How well do first-principles methods describe CaGa2O4 (Pna21)?

Volume: calculated: DFT (LDA) 12.43 Å³/atom; DFT-PBE 13.56 Å³/atom; r2SCAN+D3 12.84 Å³/atom; DFT-PBEsol 12.96 Å³/atom; BLYP 14 Å³/atom; DFT-r2SCAN 13.02 Å³/atom; RPBE 14.11 Å³/atom; DFT-HSE06 13.17 Å³/atom; r2SCAN+rVV10 12.83 Å³/atom; r2SCANh 12.95 Å³/atom; revPBE 13.98 Å³/atom; revPBE+D3 13.19 Å³/atom; PBE+D3 13.17 Å³/atom; PBE0 13.15 Å³/atom | expt.: 12.69 Å³/atom (diffraction)